Calculated properties

compound  symmetry  system  functional  result  observed
Ga3B2Sb5  I-4m2  on the lattice of Al3B2Sb5  r2SCAN  mean nearest-neighbor separation 2.503 Å; average nearest-neighbor distance at the 4-coordinate Ga site 2.613 Å  -
NaAlSe2  I-42d  -  HSE12  calculated band-gap energy 3.95 eV  -
Cr5B3  I4/mcm  at 12 GPa  MACE-MPA-0 (machine-learned potential)  volume per atom 8.8 Å3/atom  Cr5B3 (I4/mcm) at ambient pressure: volume 9.91 Å³/atom (diffraction)
TiCo2CuAlGa  Pmm2  Pmm2 order with 50% unlike pairs  PBEsol  spectral reflectance at 589 nm 53.75 %; 589 nm refractive index 4.102; extinction coefficient k at 589 nm 3.073; 193 nm refractive index 1.520; extinction coefficient k at 193 nm 2.346  -
GeAs2O7  P63/m  on the lattice of SiAs2O7  HSE06  mean nearest-neighbor separation 1.690 Å; average nearest-neighbor distance at the 6-coordinate Ge site 1.861 Å  -
Ir2NiCuAl6  Amm2  at 2.5 GPa  r2SCAN  density of states within about 0.2 eV of the Fermi energy 0.314 states/eV per atom  -
Cs3RbLi2BiAs  P3m1  -  MACE-MPA-0 (machine-learned potential)  second-order elastic constant C11 9.79 GPa; second-order elastic constant C12 15.99 GPa; second-order elastic constant C13 6.52 GPa; second-order elastic constant C33 10.21 GPa; second-order elastic constant C44 5.72 GPa  -
Ti3Mo5  Cmmm  -  PBEsol  volume per atom 15.3 Å3/atom  -